Calculated properties

1. NaCl-type ytterbium monosulfide: DFT-r2SCAN volume 21.5 Å^3/atom [experiment: volume 22.87 Å³/atom (diffraction)]
2. orthorhombic tribasic sodium phosphate (space group Pmn2<sub>1</sub>): DFT-r2SCAN max. k_t² 9.9 %, piezoelectric charge coefficient d<sub>33</sub> along the direction of its maximum 12.8 pC/N, e<sub>33</sub>,max 0.63 C/m², maximum e<sub>31</sub>,f 0.62 C/m², maximum longitudinal piezoelectric voltage coefficient 238.0 mV m/N, maximum piezoelectric energy-harvesting FOM (e<sub>31</sub>,f)²/(ε_0ε_r) 8.4 GPa